formula & space group & case & lab value & functional & result \\
\hline
orthorhombic ScTaO4 & Cmc2_1, no. 36 & (100)-plane biaxial strain: -0.8% & - & SevenNet-l3i5 (machine-learned potential) & average volume per atom 13.0 Å³/atom \\
trigonal Hf2WMo3N6 & P3m1, no. 156 & under 1.5 GPa pressure & - & PBEsol & average volume per atom 10.4 Å³/atom \\
α-CsCl & Pm-3m, no. 221 & - & band gap = 8.3 eV (CsCl type, mostly low-temperature values) & AM05 & calculated E_gap 5.13 eV \\
SrTiO3 & Amm2 & +2% biaxial strain in the (010) plane, other dimensions held & unstrained SrTiO3 (perovskite, Pm-3m): band gap = 3.27 eV & GW (G0W0 from PBEsol) & calculated E_gap 3.84 eV \\